DFT results

- tetragonal CsMnCl4 [P4/mmm]: r2SCAN+U+rVV10 ε_misfit on ZnO(0001) (best match with symmetry retained) 1.7 %, minimum matching area on ZnO(0001) within 2% lattice mismatch 24 Å², epitaxial strain on Ni(001) (best simple symmetry-preserving lattice match) 1.7 %, lattice mismatch strain with the ZnO(0001) substrate at the best simple match 1.7 %
- tetragonal SrH2SiO4 [I-42d]: DFT (r2SCAN) epitaxial strain on Ge(001) (best simple symmetry-preserving lattice match) 11.4 %
- Mn4AsP3 [P-6m2]: DFT (r2SCAN) lattice mismatch strain with GaAs(111) for the best simple match that retains symmetry 0.7 %
- orthorhombic strontium dihydroxide (Sr(OH)2) [Pnma]: DFT (r2SCAN) formation energy from the elements -1.97 eV/atom [expt.: formation enthalpy = -959 kJ/mol (298 K)]
- tetragonal BaSrB2O5 [I4/mcm]: DFT (r2SCAN) net magnetic moment μ 0.00 μB per atom
- orthorhombic LaCoO2F [Pnma]: DFT (r2SCAN) net magnetic moment μ 0.00 μB per atom
- tetragonal Nd2CrO4 [I4/mmm]: DFT (r2SCAN) (remark: 4f moments left out) net magnetic moment μ 0.00 μB per atom
- tetragonal MnNiZn [P4mm]: DFT-PBE net magnetic moment μ 0.00 μB per atom
- high-temperature hexagonal barium aluminum oxide: DFT (r2SCAN) average volume per atom 14.9 Å3/atom [expt.: volume = 14.82 Å³/atom (diffraction)]
- hexagonal lithium fluoride (LiF) [P6_3/mmc]: DFT (r2SCAN) theoretical bandgap 8.53 eV [expt.: LiF (Fm-3m): band gap = 13.7 eV (single crystal, optical absorption)]
- tetragonal distrontium diborate (Sr2B2O5) [P4/nbm]: DFT (r2SCAN) net magnetic moment μ 0.00 μB per atom
- Ca2Co15Br2 [P-3]: DFT (r2SCAN) ε_misfit for the best simple lattice match to h-BN(0001) without symmetry breaking 2 %
- BaSrAl2O5 [P4/mmm]: DFT (r2SCAN) net magnetic moment μ 0.00 μB per atom
- cubic BeMo2O4 [Fd-3m]: DFT (r2SCAN) net magnetic moment μ 0.00 μB per atom
- tetragonal manganous oxide (MnO) [P4_2/mnm]: PBE+U net magnetic moment μ 0.00 μB per atom
- MnFeCo2 [Fm-3m]: DFT (r2SCAN) average volume per atom 11.5 Å3/atom
- TiFeCo2 [Fm-3m]: DFT (r2SCAN) lattice mismatch strain with GaAs(111) for the best simple match that retains symmetry 2.7 %
- tetragonal Mn5Ir2PtTe2 [P4/nmm]: DFT (r2SCAN) E_hull (compound itself excluded from the hull) 52 meV atom⁻¹
- Heusler Co2TaAl: DFT (r2SCAN) maximum local magnetic moment 1.18 Bohr magnetons, volume magnetization μ0M 0.45 T, magnitude of the spin polarisation P at the Fermi energy 100 %, ferromagnetic stabilization energy relative to the lowest competing magnetic order 126 meV per magnetic atom [expt.: ordered moment = 0.75 μB (for Co), saturation moment per atom = 0.375 μB]
- cubic Mn4Co7Si4 [P-43m]: DFT (r2SCAN) misfit strain for the best symmetry-preserving match to Si(111) 1.8 %, minimum matching area on Si(111) within 2% lattice mismatch 51 Å², epitaxial strain on Si(111) (best simple symmetry-preserving lattice match) 1.8 %, ε_misfit on Si(111) (best simple lattice match) 1.8 %
- Y2Mn2GaSi [P4mm]: DFT (r2SCAN) average volume per atom 20.0 Å3/atom
- hexagonal Mn2BiP [P6_3/mmc]: DFT (r2SCAN) average volume per atom 19.2 Å3/atom
- LiCl [F-43m], (110) surface: DFT (r2SCAN) ionization energy calculated with the slab's functional 7.98 eV, EA (slab functional) 1.27 eV
- VMn [Pm-3m]: DFT (r2SCAN) formation energy from the elements -0.22 eV/atom